Simulation summary

Within revPBE, CaN2Zn2 (space group P-3m1, trigonal) is found to have a m_h* (harmonic average over directions) of 0.296 m_0.

Within PBEsol, CuAu-ordered GaAlN2 (space group P-4m2) (+1.6% biaxial strain in the (001) plane) is found to have a m_h* (harmonic average over directions) of 0.524 m_0, a VRH shear modulus G of 110.2 GPa, a Young's modulus (Voigt–Reuss–Hill average) of 275.4 GPa, a single-crystal elastic constant C11 of 364.5 GPa and a single-crystal elastic constant C12 of 48.62 GPa.

Within PBE, C2Ca (space group I4/mmm, tetragonal) (at 10 GPa) (remark: doubtful) is found to have a m_h* (harmonic average over directions) of 2.087 m_0.

Within LDA, zinc-blende SeZn (space group F-43m, cubic) (+2% uniaxial strain along [001], other dimensions held) is found to have a m_h* (harmonic average over directions) of 0.190 m_0. Measurements on unstrained SeZn (zincblende, F-43m) find a hole mass of 0.6 m_e (300 K).

Within PBEsol, wurtzite SZn (-2% biaxial strain in the (11-20) plane) is found to have a m_h* (harmonic average over directions) of 0.439 m_0, a VRH shear modulus G of 33.09 GPa, a Young's modulus (Voigt–Reuss–Hill average) of 88.08 GPa, a strain energy per atom of 7.555 meV atom⁻¹ and a mean in-plane stress (negative in compression) of -2.721 GPa. Experimentally, unstrained SZn (P63mc) has a hole mass of 0.49 m_e (in the basal plane, top), a shear modulus of 33.3 GPa (single crystal) and a Young's modulus of 87.3 GPa (single crystal).

TeZn (space group F-43m, cubic) (+1% biaxial strain in the (001) plane) was studied in PBEsol, where its m_h* (harmonic average over directions) equals 0.179 m_0, its VRH shear modulus G equals 24.02 GPa, its Young's modulus (Voigt–Reuss–Hill average) equals 62.12 GPa, its strain energy per atom equals 0.696 meV atom⁻¹ and its Voigt-Reuss-Hill Poisson ratio ν_VRH equals 0.293. Measurements on TeZn (F-43m) find a Young's modulus of 61 GPa (literature aggregate value). Measurements on unstrained TeZn (F-43m) find a hole mass of 0.65 m_e (298 K), a shear modulus of 23.5 GPa and a Poisson's ratio of 0.31.

Within PBEsol, cubic BN is found to have a m_h* (harmonic average over directions) of 0.518 m_0, a VRH shear modulus G of 388.5 GPa, a Young's modulus (Voigt–Reuss–Hill average) of 873.3 GPa, a single-crystal elastic constant C11 of 792.8 GPa, a single-crystal elastic constant C12 of 184.2 GPa and a single-crystal elastic constant C44 of 457.4 GPa. When BN (F-43m) is measured, the shear modulus is 405 GPa (cubic (c-BN)), the Young's modulus is 847 GPa (cubic), the C11 is 820 GPa (cubic (c-BN)), the C12 is 190 GPa (cubic, 298 K) and the C44 is 480 GPa (cubic).

AlAs2B (space group P-4m2, tetragonal) (+2% biaxial strain in the (001) plane) was studied in PBE+D3(BJ), where its m_h* (harmonic average over directions) equals 0.219 m_0, its strain energy per atom equals 7.240 meV atom⁻¹ and its mean in-plane stress (negative in compression) equals 3.104 GPa.

N2SiZn (space group R3m, rhombohedral) (+0.75% biaxial strain in the (0001) plane) was studied in LDA, where its m_h* (harmonic average over directions) equals 0.591 m_0.

rock-salt BaTe (space group Fm-3m) (+2% biaxial strain in the (110) plane) was studied in PBEsol, where its m_h* (harmonic average over directions) equals 0.368 m_0, its VRH shear modulus G equals 17.04 GPa, its Young's modulus (Voigt–Reuss–Hill average) equals 42.67 GPa, its strain energy per atom equals 5.741 meV atom⁻¹ and its mean in-plane stress (negative in compression) equals 1.111 GPa.

Within PBEsol, C2SiTi (space group P3m1, trigonal) (-1% uniaxial strain along [0001]) is found to have a m_h* (harmonic average over directions) of 0.326 m_0, a strain energy per atom of 0.413 meV atom⁻¹ and a uniaxial tensile stress (negative in compression) of -1.077 GPa.

Within PBEsol, rock-salt MgS (space group Fm-3m) (-1% biaxial strain in the (001) plane) is found to have a m_h* (harmonic average over directions) of 0.485 m_0, a strain energy per atom of 1.971 meV atom⁻¹ and a mean in-plane stress (negative in compression) of -1.850 GPa.

O3-NaRhO2 (space group R-3m) (-3% biaxial strain in the (0001) plane) was studied in revPBE, where its m_h* (harmonic average over directions) equals 3.437 m_0, its strain energy per atom equals 18.62 meV atom⁻¹ and its mean in-plane stress (negative in compression) equals -8.627 GPa.

cubic BAs (space group F-43m) (-1.2% biaxial strain in the (111) plane) was studied in PBE, where its m_h* (harmonic average over directions) equals 0.236 m_0, its strain energy per atom equals 4.480 meV atom⁻¹ and its mean in-plane stress (negative in compression) equals -4.370 GPa.

half-Heusler HfNiSi was studied in r2SCAN, where its m_h* (harmonic average over directions) equals 0.626 m_0, its VRH shear modulus G equals 97.71 GPa, its Young's modulus (Voigt–Reuss–Hill average) equals 245.3 GPa, its single-crystal elastic constant C11 equals 297.7 GPa and its single-crystal elastic constant C12 equals 101.9 GPa.

rutile O2Sn (space group P42/mnm, tetragonal) was studied in LDA, where its m_h* (harmonic average over directions) equals 1.389 m_0.

Within mBJ, wurtzite AlN (space group P63mc) (+3% uniaxial strain along [11-20]) is found to have a m_h* (harmonic average over directions) of 0.740 m_0.

Cs3F4Na (space group Pm-3m, cubic) was studied in PBEsol (remark: doubtful), where its m_h* (harmonic average over directions) equals 1.581 m_0.

InN3Y2 (space group P-3m1, trigonal) (on the lattice of Sc2InN3) was studied in SCAN, where its m_h* (harmonic average over directions) equals 0.408 m_0.

Al2As2InP (space group I-4m2, tetragonal) (-0.75% biaxial strain in the (001) plane) was studied in PBEsol, where its m_h* (harmonic average over directions) equals 0.203 m_0, its strain energy per atom equals 0.856 meV atom⁻¹ and its mean in-plane stress (negative in compression) equals -0.767 GPa.

InN2Sc (space group P3m1, trigonal) was studied in PBE (remark: doubtful), where its m_h* (harmonic average over directions) equals 0.588 m_0.

B1 SeSr (+1.5% uniaxial strain along [001], other dimensions held) was studied in optB86b-vdW, where its m_h* (harmonic average over directions) equals 0.423 m_0, its strain energy per atom equals 2.067 meV atom⁻¹ and its uniaxial tensile stress (negative in compression) equals 1.476 GPa.

Within WC, half-Heusler NiSnTi (at 7.5 GPa) is found to have a m_h* (harmonic average over directions) of 0.911 m_0.

GaAlP2 (space group P-4m2) was studied in PBEsol, where its m_h* (harmonic average over directions) equals 0.287 m_0, its VRH shear modulus G equals 49.18 GPa, its Young's modulus (Voigt–Reuss–Hill average) equals 123.9 GPa, its single-crystal elastic constant C11 equals 160.8 GPa and its single-crystal elastic constant C12 equals 33.48 GPa.

Ca4TeS3 (space group Pm-3m) was studied in PBE, where its m_h* (harmonic average over directions) equals 0.417 m_0, its VRH shear modulus G equals 33.47 GPa, its Young's modulus (Voigt–Reuss–Hill average) equals 81.92 GPa, its highest Γ-point phonon frequency of the simulation cell equals 262.5 cm⁻¹, its mixing energy relative to CaS and CaTe in the Fm-3m structure equals 94.61 meV atom⁻¹ and its Voigt-Reuss-Hill Poisson ratio ν_VRH equals 0.224.

MgO (space group Fm-3m, cubic) (+0.8% uniaxial strain along [001]) was studied in LAK, where its m_h* (harmonic average over directions) equals 0.915 m_0, its strain energy per atom equals 0.422 meV atom⁻¹ and its uniaxial tensile stress (negative in compression) equals 2.035 GPa.

Within WC, zinc-blende CSi (+1.6% uniaxial strain along [110]) is found to have a m_h* (harmonic average over directions) of 0.487 m_0. Experiment gives unstrained CSi (3C, F-43m) a hole mass of 0.45 m_e.

MgO2Zn (space group P-4m2, tetragonal) (-2% biaxial strain in the (100) plane) was studied in PBE, where its m_h* (harmonic average over directions) equals 0.768 m_0, its strain energy per atom equals 6.903 meV atom⁻¹ and its mean in-plane stress (negative in compression) equals -4.118 GPa.

β-cristobalite O2Si (space group I-42d, tetragonal) (-2% uniaxial strain along [001]) was studied in WC, where its m_h* (harmonic average over directions) equals 3.134 m_0.

Within PBEsol, GeSi7 (space group P-4m2, tetragonal) is found to have a m_h* (harmonic average over directions) of 0.205 m_0, a VRH shear modulus G of 60.55 GPa, a Young's modulus (Voigt–Reuss–Hill average) of 148.6 GPa, a single-crystal elastic constant C11 of 179.4 GPa and a single-crystal elastic constant C12 of 33.12 GPa.

cubic CdTe (+1% biaxial strain in the (001) plane) was studied in LDA, where its m_h* (harmonic average over directions) equals 0.122 m_0, its strain energy per atom equals 0.811 meV atom⁻¹ and its mean in-plane stress (negative in compression) equals 0.437 GPa. Experimentally, unstrained CdTe (zincblende, F-43m) has a hole mass of 0.63 m_e (300 K).

c-BP was studied in PBEsol, where its m_h* (harmonic average over directions) equals 0.278 m_0.